Q: What does PBEsol give for InGaPAs (#6) (under biaxial strain of -1.5% in the (100) plane)?
A: The volume is 23 A^3/atom.

Q: What does PET-OMAD-S (machine-learned potential) give for Zn3S2Se (#156) (under biaxial strain of +3% in the (0001) plane)?
A: The volume is 21 A^3/atom.

Q: What does PBE+D3(BJ) give for SbBP2 (#156)?
A: The volume is 17 A^3/atom.

Q: What does LDA give for Li2Ga (#189)?
A: The volume is 15 A^3/atom.
In the lab, Li2Ga (Cmcm) shows a volume of 15.83 Å³/atom (diffraction).

Task: estimate the PBE result for NiFe (#129) (initial space group Cmme).
Answer: volume 11 A^3/atom
When NiFe (P4/mmm) is measured, the volume is 11.49 Å³/atom (diffraction).

Task: estimate the PBEsol result for Al2NP (Ima2).
Answer: volume 15 A^3/atom

Q: What does LDA give for Fe7Ru (#229)?
A: The volume is 11 A^3/atom.

Q: What does PBEsol give for Nd2NiO4 (I4/mmm) (-2% biaxial strain in the (110) plane)?
A: The volume is 12 A^3/atom.
When unstrained Nd2NiO4 (I4/mmm) is measured, the volume is 12.96 Å³/atom (diffraction).

Task: estimate the MACE-MPA-0 (machine-learned potential) result for Fe3Pt2Ni3 (#99).
Answer: volume 13 A^3/atom

Q: What does PET-OMAD-S+D3(BJ) (machine-learned potential) give for AlB2As3 (#164)?
A: The volume is 16 A^3/atom.

Q: What does PBE give for Sc2GaN3 (#12)?
A: The volume is 11 A^3/atom.

Q: What does PBEsol give for Fe2Ni2O (#65)?
A: The volume is 11 A^3/atom.

Q: What does r2SCAN give for Nb3AsP2 (#5) (under biaxial strain of +1.6% in the (100) plane)?
A: The volume is 17 A^3/atom.

Q: What does MACE-MPA-0 (machine-learned potential) give for Mg2Zn3O5 (#44)?
A: The volume is 12 A^3/atom.

Q: What does WC give for magnesium germanium nitride (#160) (under biaxial strain of -1.6% in the (0001) plane)?
A: The volume is 12 A^3/atom.

Task: estimate the PBE+U result for K2Na3NiO4 (#31).
Answer: volume 16 A^3/atom

Q: What does PBE give for PtMnSi (F-43m)?
A: The volume is 16 A^3/atom.

Task: estimate the MACE-MPA-0 (machine-learned potential) result for TaNiSi (F-43m).
Answer: volume 15 A^3/atom

Task: estimate the PET-OMat-S (machine-learned potential) result for CrCoSb4 (#10).
Answer: volume 21 A^3/atom

Q: What does MACE-MPA-0 (machine-learned potential) give for Al5SbAs4 (#160)?
A: The volume is 24 A^3/atom.

Task: estimate the MACE-MPA-0 (machine-learned potential) result for EuZnSi (#71).
Answer: volume 22 A^3/atom
Experimentally, EuZnSi (P63/mmc) has a volume of 23.02 Å³/atom (diffraction).

Q: What does PET-OMAD-S (machine-learned potential) give for hafnium orthosilicate (#65) (under biaxial strain of -1% in the (001) plane)?
A: The volume is 10 A^3/atom.
In experiments on unstrained HfSiO4 (I41/amd), the volume is 10.73 Å³/atom (diffraction).

Q: What does MACE-MPA-0 (machine-learned potential) give for face-centered cubic erbium metal (+0.8% [001] uniaxial strain)?
A: The volume is 31 A^3/atom.
In experiments on unstrained Er (P63/mmc), the volume is 30.50 Å³/atom (43 K, diffraction).

Task: estimate the PBEsol result for calcite-type cobalt(II) carbonate (remark: not the ground state).
Answer: volume 9 A^3/atom
Experimentally, CoCO3 (R-3c) has a volume of 9.37 Å³/atom (diffraction).

Q: What does PET-MAD-S 1.6 (machine-learned potential) give for TiTa2Nb3N6 (Cm)?
A: The volume is 11 A^3/atom.

Task: estimate the r2SCAN+D3(BJ) result for InB3N4 (C2/m).
Answer: volume 10 A^3/atom

Task: estimate the PET-OMat-S (machine-learned potential) result for Mn2HgTe3 (Imm2) (remark: not the ground state).
Answer: volume 33 A^3/atom

Task: estimate the EAM (force field) result for TaW2 (#69).
Answer: volume 16 A^3/atom

Q: What does PET-OMat-S (machine-learned potential) give for silver bismuth disulfide (#166) (P-3m1 starting geometry)?
A: The volume is 23 A^3/atom.
Experiment gives AgBiS2 (P-3m1) a volume of 22.79 Å³/atom (diffraction).

Task: estimate the PBE result for YAlN2 (#160).
Answer: volume 15 A^3/atom

Q: What does PBEsol give for L12 PtNi3 (#221)?
A: The volume is 12 A^3/atom.

Q: What does PBEsol give for YSc2GaN4 (#139)?
A: The volume is 12 A^3/atom.